formula & space group & theory & result & experimental value \\
\hline
inverse spinel MgIn$_2$S$_4$ & Imma, orthorhombic & r2SCAN0 & cell parameter a 7.624 Å; b 7.535 Å; unit cell dimension c 10.667 Å & - \\
orthorhombic TiOBr & Pmmn, orthorhombic & optB88-vdW & cell parameter a 3.377 Å; b 4.031 Å; unit cell dimension c 7.993 Å & a = 3.487, b = 3.787, c = 8.529 Å (diffraction, on the paper's own axes) \\
hexagonal Lu$_5$Sn$_3$ & P6$_3$/mcm, hexagonal & HSE06+D3 & cell parameter a 8.627 Å; unit cell dimension c 6.261 Å & - \\
CdI2-type TiCl$_2$ & - & r2SCANh & cell parameter a 3.675 Å; unit cell dimension c 6.097 Å & a = 3.561, c = 5.875 Å \\
hexagonal Laves phase LaOs$_2$ & - & optB86b-vdW & cell parameter a 5.347 Å; unit cell dimension c 9.224 Å & a = 5.419, c = 9.083 Å (MgZn2 type (C14)) \\
hexagonal close-packed Tc & - & vdW-DF-cx & cell parameter a 2.729 Å; unit cell dimension c 4.366 Å & a = 2.737, c = 4.395 Å \\
hexagonal Os & P6$_3$/mmc, hexagonal & revTPSS & cell parameter a 2.727 Å; unit cell dimension c 4.310 Å & a = 2.73, c = 4.31 Å (hcp, 298 K) \\
sulvanite-type Cu$_3$NbS$_4$ & - & revTPSS & cell parameter a 5.456 Å & a = 5.501 Å (powder XRD) \\